Simulation summary

As measured, Nb2O5 (phase not stated) has a density of 4.47 g/cm³. With GGA-PBEsol, we obtain for niobium pentoxide (Cmmm) a length of lattice vector a of 3.830 Å, a b lattice parameter of 13.03 Å, a c lattice constant of 3.855 Å, a ρ of 4.587 g/cm^3, an average nearest-neighbor distance of 1.931 Å and a shortest O–X distance (X in the first shell) of 1.899 Å.
With GGA-PBEsol, we obtain for Ga6AsN5 (P31m) a length of lattice vector a of 5.742 Å, a c lattice constant of 5.394 Å, a ρ of 6.074 g/cm^3, an average nearest-neighbor distance of 1.991 Å, a shortest Ga–X distance (X in the first shell) of 1.931 Å and a first-shell Ga bond distance (max.) of 2.040 Å.
Calculations on In2CO (P4/mmm) (+1% biaxial strain in the (001) plane) with GGA-PBE yield a length of lattice vector a of 3.473 Å, a c lattice constant of 4.615 Å, a ρ of 7.684 g/cm^3, an average nearest-neighbor distance of 2.307 Å, a shortest C–X distance (X in the first shell) of 2.307 Å and a first-shell C bond distance (max.) of 2.456 Å.
Calculations on TiSi2O6 (C222) (at 6 GPa) with GGA-PBE yield a length of lattice vector a of 5.108 Å, a b lattice parameter of 9.271 Å, a c lattice constant of 5.815 Å, a ρ of 2.413 g/cm^3, an average nearest-neighbor distance of 1.640 Å and a shortest O–X distance (X in the first shell) of 1.615 Å.
With GGA-PBEsol, we obtain for ReRu4Ir3 (P3m1) (-1% biaxial strain in the (11-20) plane) a length of lattice vector a of 2.697 Å, a c lattice constant of 17.11 Å, a ρ of 17.84 g/cm^3, an average nearest-neighbor distance of 2.621 Å, a shortest Ru–X distance (X in the first shell) of 2.572 Å and a first-shell Ru bond distance (max.) of 2.731 Å.
Calculations on MnHfO2Br2 (Pmm2) (+3.6% uniaxial strain along [010]) with rev-vdW-DF2 yield a length of lattice vector a of 3.547 Å, a b lattice parameter of 4.109 Å, a c lattice constant of 8.473 Å, a ρ of 5.718 g/cm^3, an average nearest-neighbor distance of 2.276 Å and a shortest Mn–X distance (X in the first shell) of 2.213 Å.
Calculations on Mn2AuZn (P4/mmm) (+0.75% uniaxial strain along [110]) with GGA-PBE (remark: not the ground state) yield a length of lattice vector a of 3.187 Å, a c lattice constant of 6.074 Å, a ρ of 10.02 g/cm^3, an average nearest-neighbor distance of 2.692 Å, a shortest Au–X distance (X in the first shell) of 2.757 Å and a first-shell Au bond distance (max.) of 3.187 Å.
Calculations on Sr2ZrRuO6 (C2/m) with GGA-PBE yield a length of lattice vector a of 9.888 Å, a b lattice parameter of 5.715 Å, a c lattice constant of 5.755 Å, a ρ of 5.804 g/cm^3, an average nearest-neighbor distance of 2.123 Å and a β angle of the conventional unit cell of 125.4 °.
Calculations on ScAl3N4 (Pm-3m) (at 8 GPa) with GGA-PBE yield a length of lattice vector a of 4.170 Å, a ρ of 4.166 g/cm^3, an average nearest-neighbor distance of 2.085 Å, a shortest Sc–X distance (X in the first shell) of 2.085 Å, a first-shell Sc bond distance (max.) of 2.085 Å and a ΔV/V0 of -3.223 %.
With GGA-PBE, we obtain for TiMoN2 (P3m1) a length of lattice vector a of 3.092 Å, a c lattice constant of 5.791 Å, a ρ of 5.949 g/cm^3 and an average nearest-neighbor distance of 1.949 Å.
When Ta2O5 (rhombic) at ambient pressure is measured, the density is 8.2 g/cm³. With GGA-PBE, we obtain for tantalum pentoxide (I4/mmm) (at 10 GPa) a length of lattice vector a of 5.237 Å, a c lattice constant of 9.099 Å, a ρ of 5.880 g/cm^3, an average nearest-neighbor distance of 1.876 Å, a shortest O–X distance (X in the first shell) of 1.842 Å and a first-shell O bond distance (max.) of 1.902 Å.
Experimentally, unstrained NbP (I41md) has a = 3.334, c = 11.373 Å (single crystal, single-crystal X-ray diffraction). Experimentally, unstrained NbP (tetragonal, I41md) has a density of 6.5 g/cm³ (298 K). With GGA-PBEsol, we obtain for niobium phosphide (I41md) (+1% biaxial strain in the (001) plane) a length of lattice vector a of 3.352 Å, a c lattice constant of 11.17 Å, a ρ of 6.554 g/cm^3, an average nearest-neighbor distance of 2.522 Å, a shortest P–X distance (X in the first shell) of 2.522 Å and a first-shell P bond distance (max.) of 2.538 Å.